Computed values

[DFT-PBEsol] cubic MoTa (Pm3̄m): mean atomic volume = 16.3 A^3/atom
[PBE+D3(BJ)] Na2H6SnO6 (R-3): mean atomic volume = 9.6 A^3/atom
[MACE-MPA-0+D3(BJ) (machine-learned potential)] monoclinic Al₂InScO₆ (Cm): mean atomic volume = 11.6 A^3/atom
[PBE+D3(BJ)] trigonal ordered In₀.₅Al₀.₅S₀.₂₅Se₀.₇₅ (P3m1): mean atomic volume = 25.8 A^3/atom
[DFT (LDA)] hexagonal LaSrGe₄ (P6/mmm): mean atomic volume = 23.4 A^3/atom
[DFT-PBEsol] trigonal Na₂TeO₃ (disodium tellurite) (P321): mean atomic volume = 15.4 A^3/atom [experiment: Na2TeO3 (P21/c): volume = 14.67 Å³/atom (diffraction)]
[DFT-PBE] monoclinic Ni₄MoV (C2/m): mean atomic volume = 11.9 A^3/atom
[rigid-ion Morse (force field)] magnesium metagermanate ilmenite: mean atomic volume = 9.9 A^3/atom [experiment: volume = 9.67 Å³/atom (diffraction)]